Simulation summary

Compound	Symmetry	Case	Functional	Remark	Result	lab value
titanium niobium sulfide TiNb$_{3}$S$_{6}$	Pm	-	r²SCAN+rVV10	the magnetic order is undecided	total magnetic moment per atom 0.00 Bohr magnetons per atom	-
lithium tantalum nitride Li$_{4}$TaN$_{3}$	Ibca	-	r2SCAN	-	elastic shear modulus 66 GPa; elastic modulus (E) 160 GPa	-
rubidium lead oxide Rb$_{4}$PbO$_{4}$	P$\bar{1}$	-	r2SCAN	-	V/N 23.4 Å³/atom	-
magnesium selenide MgSe	I4/m	-	r²SCAN+rVV10	-	crystallographic density D$_{x}$ 4.06 g cm⁻³; decomposition energy (negative if stable) 38 meV/atom; E$_{coh}$ per atom 3.69 eV per atom	MgSe (phase not stated): density 4.21 g/cm³, cohesive energy 662 kJ/mol (heats of formation)
TaRu3	Pm-3m	-	r2SCAN	-	elastic shear modulus 137 GPa; elastic modulus (E) 358 GPa	-
Sr$_{16}$Bi$_{8}$Sc$_{7}$RhO$_{48}$	P$\bar{1}$	-	r²SCANh	-	formation energy from the elements -2.57 eV per atom	-
Na$_{2}$Zr$_{9}$O$_{6}$N$_{6}$	C2/m	-	r2SCAN	-	bulk modulus B$_{0}$ 127 GPa	-
Ba2SrSi4	P42/mnm	-	r2SCAN	-	total magnetic moment per atom 0.00 Bohr magnetons per atom	-
scheelite-type LuVO4	I41/a	-	r²SCAN+U, at 300 K with vibrations	-	r2SCAN+U volume at 300 K including vibrational effects 11.42 Å³/atom	LuVO4 (I41/amd): volume 12.80 Å³/atom (298 K, diffraction)
Sn$_{3}$Se$_{2}$S	Pnma	-	r²SCAN+rVV10	-	V/N 26.4 Å³/atom	-
Ag$_{16}$Be$_{8}$Ge$_{7}$RuO$_{32}$	I$\bar{4}$	-	HSE06	-	total magnetic moment per atom 0.00 Bohr magnetons per atom	-
TiVMoN3	P21/m	(12-2) surface	r2SCAN	-	surface energy per unit area 2.58 J/m^2	-
magnesium beryllium selenide MgBeSe$_{2}$	I$\bar{4}$2d	-	HSE06	-	formation energy from the elements -1.13 eV per atom	-
thallium indium selenide TlInSe$_{2}$	P6$_{3}$/mmc	-	r²SCAN+rVV10	-	formation energy from the elements -0.65 eV per atom	-
NaAlGeO$_{4}$	Pna2$_{1}$	-	r2SCAN	-	computed bandgap 4.61 eV	-
lutetium copper oxide LuCuO$_{2}$	P6$_{3}$/mmc	-	r2SCAN	-	total magnetic moment per atom 0.00 Bohr magnetons per atom	-
Ag$_{4}$PbMg$_{13}$In$_{2}$Te$_{20}$	P1	(112) facet	r²SCAN+rVV10	-	surface energy per unit area 0.45 J/m^2	-
intermetallic NiRh$_{2}$Bi$_{6}$	P2$_{1}$/c	(102) facet, no spin	r2SCAN	-	surface energy per unit area 0.70 J/m^2	-
intermetallic FeRuGa$_{6}$	Cmmm	(021) facet, no spin	r2SCAN	may be polar	surface energy per unit area 1.35 J/m^2	-
Cu$_{13}$O$_{12}$(O$_{2}$)	P$\bar{1}$	-	r²SCAN+U+rVV10	-	frequency of the softest optical mode at the Brillouin-zone center 26 cm-1; maximum zone-center phonon frequency without the nonanalytic correction 803 cm-1	-
calcium rhodium copper arsenide Ca$_{12}$RhCu$_{11}$As$_{12}$	P$\bar{6}$2m	-	HSE06	-	formation energy from the elements -0.92 eV per atom	-
protactinium tin germanide PaSnGe	Cmcm	-	PBEsol	-	formation energy from the elements -0.39 eV per atom	-
hafnium zirconium tungsten oxide Hf$_{7}$Zr$_{8}$WO$_{32}$	I$\bar{4}$2m	(112) facet	r2SCAN	-	surface energy per unit area 1.31 J/m^2	-
ullmannite-type BiIrSe	-	-	r²SCAN+rVV10	-	formation energy from the elements -0.33 eV per atom	-